{"formula": "K2TlPO4", "sg": "Imm2, orthorhombic", "case": "-0.75% biaxial strain parallel to (001)", "xc": "HSE06", "theoretical smallest direct gap [eV]": 5.046, "hole mass (harmonic mean over directions) [m_e]": 1.150, "energy relative to the unstrained cell [meV/atom]": 0.578, "mean in-plane stress, positive in tension [GPa]": -0.564}
{"formula": "Cs2O", "sg": "Pnma", "experiment": "Cs2O (R-3m): smallest direct gap = 2.2 eV (powder, 4.2 K, optical absorption)", "xc": "HSE06@PBE", "theoretical smallest direct gap [eV]": 3.110}